Simulation summary

formula; symmetry; case; method; remark; result; experiment
Ge3Sn; P-4m2, No. 115; -; PBEsol; -; "density of states within about 0.2 eV of the Fermi level 0.056 states/eV per atom; shear modulus (Hill average) 36.00 GPa; Young's modulus (Hill average) 89.59 GPa; elastic constant C11 109.5 GPa; elastic constant C12 24.40 GPa; elastic constant C13 40.91 GPa"; -
HfPtS4; P2/m, No. 10; -; LDA (VWN); -; hole mass (harmonic mean over directions) 0.555 m_e; -
AlN6Sc5; C2/m, No. 12; -; r2SCAN; -; theoretical smallest direct gap 1.084 eV; -
cubic perovskite YAlO3; Pm-3m; at 5 GPa; PBEsol; -; mean electron effective mass 0.44 electron masses; -
cadmium gallium selenide; Aem2, No. 39; -; PET-OMat-S (machine-learned potential); -; volume 27.1 Å³ per atom; CdGa2Se4 (I-4): volume = 25.28 Å³/atom (diffraction)
L12 AuPd3; -; -2% equibiaxial strain in (110); PW91; doubtful; mean Fermi velocity 2.561 10⁵ m/s; -
FeNa2O3; Cmc2_1, No. 36; +0.5% equibiaxial strain in (001); PBE0; -; largest spin moment on one atom 3.287 μB; -
BeCd3S3Se; P3m1, No. 156; -; PET-MAD-S 1.6 (machine-learned potential); -; lowest optical phonon at the zone centre (negative if imaginary) 31.10 cm⁻¹; -
B2NP; P-4m2, No. 115; -; LDA; -; hole mass (harmonic mean over directions) 0.245 m_e; -
Sc2InAlN4; P4/mmm; on the lattice of Sc2GaAlN4; HSE06; -; theoretical band gap 1.87 eV; -
C2SiSn; P3m1, No. 156; -1.2% equibiaxial strain in (0001); MACE-MPA-0 (machine-learned potential); -; "energy relative to the unstrained cell 4.223 meV/atom; mean in-plane stress, positive in tension -4.254 GPa"; -
ThRu2; Fd-3m; -1% biaxial strain in the (001) plane; PBEsol; without LO-TO splitting; highest zone-center phonon frequency 254 cm⁻¹; -
GaInP2; P3m1, No. 156; -; GFN1-xTB (tight binding); -; volume 24.1 Å³ per atom; -
Na3OCl; Pm-3m; -; LDA; -; volume 16.9 Å³ per atom; volume = 18.18 Å³/atom (diffraction)
rhombohedral KNbO3; R3m; -; PBEsol; without LO-TO splitting; highest zone-center phonon frequency 568 cm⁻¹; highest zone-centre phonon = 600 cm⁻¹ (A1(TO) frequency)
Ba2CaO9Sn3; P-3m1, No. 164; same cell size and shape as Ba2CaTi3O9; r2SCAN; -; theoretical smallest direct gap 3.658 eV; -
PbSnNb2O6; P4/mmm; +2.4% biaxial strain in the (100) plane; MACE-MPA-0 (machine-learned potential); -; "energy relative to the unstrained cell 13.54 meV/atom; mean in-plane stress, positive in tension 6.489 GPa"; -
Fe2NiPt; P4/mmm, No. 123; -; PBEsol; -; volume 12.1 Å³ per atom; -
Pb3Sn2HgS6; P4mm; at 0.5 GPa; r2SCAN; -; volume 24.8 Å³ per atom; -
MgNi2P; Pnma, No. 62; -; r2SCAN; -; density of states within about 0.4 eV of the Fermi level 0.366 states/eV per atom; -
B1 aluminum nitride; -; shear strain of +2.4% between the [001] and [110] directions; GW (G₀W₀@PBE); -; theoretical band gap 5.78 eV; unstrained AlN (2H, P63mc): band gap = 6.2 eV (300 K)
AuCuSn2; P-31m, No. 162; -; PET-OMat-S (machine-learned potential); -; bulk modulus 69 GPa; -
Al2CuIrPt2; P-4m2, No. 115; -; MACE-MPA-0 (machine-learned potential); -; formation energy -0.29 eV per atom; -
carbon; -; freestanding sheet, in-plane strain: +1.2%, biaxial; GFN1-xTB (tight binding); -; theoretical band gap 0.00 eV; -